DFT results

- PaOF3 [Cmcm]: r²SCAN+rVV10 formation energy -4.0 eV/atom
- LaAlSi [I-4m2]: r2SCAN formation energy -0.7 eV/atom
- CaY2H6 [Immm]: PBE mass per unit volume 3.40 g/cc, formation energy ΔE_cp relative to the most competing phases 14 meV per atom, cohesive energy of the solid 3.30 eV/atom, density of states at the Fermi level 0.22 per eV per atom
- La3Au4Si4 [P-4m2]: r2SCAN formation energy -0.8 eV/atom
- post-perovskite CaRhO3: r2SCAN (remark: the magnetic order is undecided) largest site-resolved magnetic moment 0.49 Bohr magnetons, net magnetization 0.21 T, absolute DOS spin polarization at E_F 100 %, ferromagnetic stabilization energy relative to the lowest competing magnetic order 2 meV per magnetic atom
- BaAg2Hg2S4 [P4/nbm]: r2SCAN volume per atom 28 A^3/atom
- BaZrTe3 [Pnma]: r²SCAN+rVV10 formation energy -1.5 eV/atom
- CuMnO2 [C2/m]: r2SCAN volume per atom 11 A^3/atom; vs observed: volume 11.38 Å³/atom (diffraction)
- CuHgPS4 [I-4]: DD-r²SCANH with spin-orbit coupling calculated bandgap 1.9 eV
- Ba2CuWO6 [I4/mmm]: r2SCAN mass per unit volume 7.61 g/cc
- tetragonal TlInSe2: r²SCAN+rVV10 calculated bandgap 0.9 eV; vs observed: band gap 1.18 eV (300 K, optical absorption edge)
- antiperovskite Ca3BiN: r2SCAN volume per atom 23 A^3/atom; vs observed: volume 23.36 Å³/atom (diffraction)
- RaCdSnTe4 [I-4]: r²SCAN+rVV10 total magnetic moment per atom 0.0 μB per atom
- RbPdF4 [C2/c]: r2SCAN volume per atom 16 A^3/atom
- GdZrAs [I4/mmm]: r2SCAN total magnetic moment per atom 0.0 μB per atom
- K3VS4 [Cmc2_1], spin polarisation off: PBE volume per atom 29 A^3/atom; vs observed: K3VS4 (Pnma): volume 27.56 Å³/atom (diffraction)